DFT results

Within PET-OMAD-S (machine-learned potential), monoclinic gallia (+3% biaxial strain parallel to (010)) is found to have a volume of 11.1 Å³ per atom. In experiments on unstrained Ga2O3 (C2/m), the volume is 10.44 Å³/atom (273 K, diffraction).
Ga2Al2As3Sb (space group Fmm2) was studied in r²SCAN, where its volume equals 24.3 Å³ per atom.
Within GGA-PBEsol, Hf3 Ir4 Ti1 Y2 (space group C222, #21) is found to have a volume of 20.6 Å³ per atom.
Ca1 Pb1 Sr2 Te4 (space group P2/m, #10) was studied in MACE-MPA-0 (machine-learned potential), where its volume equals 36.1 Å³ per atom.
ZrNbCSi (space group P-3m1) was studied in r2SCAN+D3(BJ)-ATM, where its volume equals 14.9 Å³ per atom.
Within PET-OMat-S (machine-learned potential), Al2 In1 N3 (space group P-3m1, #164) ([1-100] axis strained uniaxially by +2%) is found to have a volume of 10.0 Å³ per atom.
Within GGA-PBEsol, CaCdGa3 (space group F222) is found to have a volume of 20.4 Å³ per atom.
Within r²SCAN, Ga1 Ir2 Mg1 (space group P4/mmm, #123) is found to have a volume of 14.1 Å³ per atom.